| compound | space group | case | functional | remark | result | measured |
|---|---|---|---|---|---|---|
| MgReSbBi | #139 | lattice fixed to that of LiReSbBi | PW91 | doubtful | electronic density of states near the Fermi level (within about 0.2 eV) 0.830 states/eV per atom | - |
| NaWO3 | #221 | - | LAK | doubtful: it includes the strain energy of another functional's geometry | heat of formation -2.33 eV atom⁻¹ | - |
| Fe6PtNi | #123 | (001)-plane biaxial strain: -1% | PET-OMat-S (machine-learned potential) | doubtful: it relaxed to a cell whose proportions differ from the given one's by over 8% | E(ε) − E(0) 0.617 meV per atom; mean in-plane normal stress in the tension-positive convention -0.801 GPa | - |
| Sr3Nb2S7 | C2/m | at 2 GPa | PBEsol | - | volume 22.4 Å³/atom | - |
| Fe4Co2PtNi | #38 | -1.2% [100] uniaxial strain | PET-OMat-S (machine-learned potential) | doubtful: it relaxed to a cell whose proportions differ from the given one's by over 8% | E(ε) − E(0) -0.434 meV per atom; stress along the uniaxial loading direction (positive for tension) 0.963 GPa | - |
| HgCdSb | #216 | lattice fixed to that of AgCdSb | PBEsol | - | electronic density of states near the Fermi level (within about 0.2 eV) 0.471 states/eV per atom; Fermi-surface average of vF 9.534 10⁵ m/s | - |
| Au2ZnSnO4 | P-3m1 | - | BLYP | - | theoretical energy gap 0.00 eV | - |
| La2HfN2Se2 | P-6m2 | on the lattice of La2HfN2S2 | r2SCAN+rVV10 | doubtful: the gap is so narrow that the bands may be crossed or inverted | theoretical energy gap 0.12 eV | - |
| Be4TeO7 | #216 | (111) in-plane biaxial strain of -1.5%, no out-of-plane cell relaxation | r²SCAN | - | theoretical smallest valence-to-conduction band gap at the same k-point 2.391 eV | - |
| PbBr2 | - | sheet | HSE06@PBE | - | theoretical energy gap 3.56 eV | - |
| scandium orthoaluminate (ScAlO3) | #155 | +1% [0001] uniaxial strain | rigid-ion Morse (force field) | - | volume 10.1 Å³/atom | unstrained ScAlO3 (Pnma): volume = 9.30 Å³/atom (293 K, diffraction) |
| ScBi2AlO6 | R3 | - | vdW-DF-C09 | - | elastic stiffness coefficient c13 108.8 GPa; elastic stiffness coefficient c33 163.9 GPa; elastic stiffness coefficient c44 58.03 GPa; Poisson's ratio (Voigt–Reuss–Hill average) 0.334; isotropic aggregate VP 5.539 km s⁻¹; transverse wave speed cT in a polycrystalline solid 2.763 km s⁻¹ | - |